Calculations on InAl₂P₃ (Cm, no. 8) with PBE yield a calculated smallest direct gap of 1.825 eV.
When ZrO2 (monoclinic, P21/c) is measured, the smallest direct gap is 5.3 eV (electron energy loss spectroscopy). With GW (G0W0 from PBE), we obtain for cubic ZrO2 (Fm-3m) a calculated smallest direct gap of 5.185 eV.
Calculations on GeSi₇ (R3m, no. 160) (under biaxial strain of +2% in the (0001) plane, other dimensions fixed) with GFN1-xTB (tight binding) yield a calculated smallest direct gap of 1.033 eV.
With HSE06, we obtain for PbSb₂S₂Te₂ (R3̄m, no. 166) a calculated smallest direct gap of 0.461 eV.
With GW (G0W0 from PBEsol), we obtain for SiS2 (P42/nmc) a calculated smallest direct gap of 3.173 eV.
Experimentally, Mo0.5W0.5S2 (alloy, 2H, P63/mmc) has a smallest direct gap of 1.94 eV (80 K, reflectance spectroscopy). With HSE06@PBE, we obtain for WMoS₄ (Pm, no. 6) a calculated smallest direct gap of 2.126 eV.
With PBE0, we obtain for In₂Ga₃AlAs₆ (P3m1, no. 156) (+0.5% (0001) biaxial strain) a calculated smallest direct gap of 1.458 eV.
With HSE06+D3(BJ), we obtain for GaAl₃As₃Sb (Ima2, no. 46) a calculated smallest direct gap of 1.298 eV.
With GW (G0W0 from PBE), we obtain for W2Mo2S5Se3 (Cm) (+6.75% shear strain between [001] and [010]) a calculated smallest direct gap of 1.659 eV.
With PBE, we obtain for Ba2ZrTiO6 (P4/mmm) (+1% uniaxial strain along [110]) a calculated smallest direct gap of 2.361 eV.
Calculations on HfSi₂O₆ (C222, no. 21) (sheared by +4.5% between the [001] and [100] axes) with HSE06@PBE yield a calculated smallest direct gap of 6.862 eV.
With GW (G0W0 from PBE), we obtain for Mg₂Cl₃Br (P6̄m2, no. 187) a calculated smallest direct gap of 5.647 eV.
Calculations on rock-salt cesium fluoride (Fm3̄m, no. 225) with PBE+D3 yield a calculated smallest direct gap of 5.506 eV.
Calculations on CsCNS (Pnma, no. 62) (under biaxial strain of +1% in the (001) plane, other dimensions fixed) with HSE06@PBE yield a calculated smallest direct gap of 5.412 eV.
Experiment gives YNbO4 (monoclinic fergusonite, C2/c) at ambient pressure a band gap of 4.56 eV (powder, 300 K, diffuse reflectance). Calculations on YNbO4 (P-4m2) (at 3 GPa) with GW (G0W0 from PBE) yield a calculated smallest direct gap of 3.264 eV.
Experimentally, AlP (F-43m) has a smallest direct gap of 3.63 eV (zincblende, at zone centre, extrapolated to 0 K). Calculations on B3 aluminium phosphide with LDA (VWN) yield a calculated smallest direct gap of 3.180 eV.
With HSE06, we obtain for ScCu₂AlO₄ (P3̄m1, no. 164) (constrained to the ScCu₂GaO₄ lattice) a calculated smallest direct gap of 3.930 eV.
With LDA, we obtain for Al6Sb5As (Pm) (+1.5% uniaxial strain along [100]) a calculated smallest direct gap of 0.637 eV.
With LDA, we obtain for rhombohedral BiAlO₃ a calculated smallest direct gap of 2.781 eV.
In the lab, unstrained CaS (NaCl structure, Fm-3m) shows a smallest direct gap of 5.34 eV (2 K, at X). Calculations on rock-salt CaS (Fm-3m) (-1.2% biaxial strain in the (111) plane) with GW (G0W0 from PBE) yield a calculated smallest direct gap of 4.971 eV.
Calculations on GaAlSb₂ (Cm, no. 8) (+2.4% (001) biaxial strain) with HSE06@PBE yield a calculated smallest direct gap of 0.606 eV.
With HSE06@PBE, we obtain for a sheet of GeSSe (on the lattice of SnSSe) a calculated smallest direct gap of 1.402 eV.
Calculations on Hg₂Mg₃S₄Se (R3m, no. 160) (-1% (0001) biaxial strain) with PBEsol yield a calculated smallest direct gap of 0.185 eV.
Experimentally, MgZnO2 (alloy, P63mc) has a band gap of 4.5 eV (film). Calculations on MgZnO₂ (Pmn2₁, no. 31) (-2.4% [001] uniaxial strain) with HSE06 yield a calculated smallest direct gap of 3.400 eV.
Calculations on GeBi₃SbS₇ (P3m1, no. 156) (-3% (0001) biaxial strain) with LDA yield a calculated smallest direct gap of 0.280 eV.
With WC, we obtain for tetragonal PTO (under 8 GPa pressure) a calculated smallest direct gap of 1.776 eV.
With r2SCAN+D3(BJ), we obtain for In2Ga2Se3Te (P3m1) (-2.4% biaxial strain in the (0001) plane) a calculated smallest direct gap of 1.160 eV.
With HSE06, we obtain for Sb₄SeTe₅ (P1, no. 1) (-1% (010) biaxial strain) a calculated smallest direct gap of 0.297 eV.
With PBE0, we obtain for Ba2TiSnO6 (Fm-3m) (+0.8% biaxial strain in the (001) plane) a calculated smallest direct gap of 5.285 eV.
Calculations on MgCdSSe (P3m1, no. 156) (+1.2% (101̄0) biaxial strain) with HSE06@PBE yield a calculated smallest direct gap of 2.065 eV.
Calculations on Li₂SnWO₆ (P4/m, no. 83) (under 10 GPa pressure) with GW (G0W0 from PBEsol) yield a calculated smallest direct gap of 4.177 eV.
Calculations on ZrSiO4 (Cmmm) with PBEsol+U yield a calculated smallest direct gap of 1.385 eV.